First-principles data

[optB88-vdW] orthorhombic ZrGeSi (Fdd2, No. 43): density of states within about 0.2 eV of the Fermi level = 0.346 states/eV per atom
[PBE] K5CuSb2 (R-3m), Pb substituting for Cu, under +1.2% of biaxial strain in the (0001) plane (on the ordered crystal's own axes), 14.3% Pb: theoretical widest gap near the Fermi level = 0.366 eV, theoretical gap between filled and empty levels = 0.366 eV
[HSE06] SrB6 (Pm-3m), (311) surface, 6.3 Å film: theoretical band gap = 0.00 eV; vs measured: bulk SrB6 (cubic hexaboride (CaB6 type), Pm-3m): band gap 1.0 eV (20 K, ARPES)
[PBEsol] Ra, (110) film, about 11 Å thick, with Ba for the outermost Ra: mean distance to the nearest neighbour = 4.259 Å, height between the outermost atoms = 6.850 Å, distance from a replaced site to the nearest atom of the rest of the film = 4.259 Å
[PBEsol] orthorhombic La2NCl3 (Ibam, No. 72), neutral interstitial N (N_i), 24-atom simulation cell: net spin moment of the cell = 1 μB, largest spin moment on one atom = 0.262 μB
[PBE] orthorhombic Ti3MoN2 (Imm2, No. 44), neutral B at an interstitial site (B_i), in-plane biaxial strain of -3%, (001)-oriented ({001} in the tetragonal setting), supercell size 30 atoms: largest shift of a host atom = 0.105 Å
[optB88-vdW] hexagonal Co3Si (P63/mmc, No. 194), (0001) surface, thickness t = 7.8 Å: work function = 5.14 eV
[PBE] tetragonal WMo2 (I4/mmm, No. 139), (001) surface, thickness t = 18.8 Å (remark: doubtful: it includes the strain energy of another functional's geometry): surface energy = 3.18 J/m2
[PBE] trigonal Al6SbP2As3 (P31m, No. 157): longitudinal speed of sound in a polycrystal = 6.016 km/s, transverse speed of sound in a polycrystal = 3.447 km/s, elastic Debye temperature = 397.2 K
[PBEsol] TiPdSi2 (Pmc21), (010) surface, 9.5 Å film: surface energy = 1.55 J/m2
[PBE+D3] β-Sn3N4 (P63/m), (0001) surface, 3.5 Å film: electron affinity = 4.89 eV
[r²SCAN+D3(BJ)] In2SeS (P3m1), sheet, 2 layers: electron affinity = 4.49 eV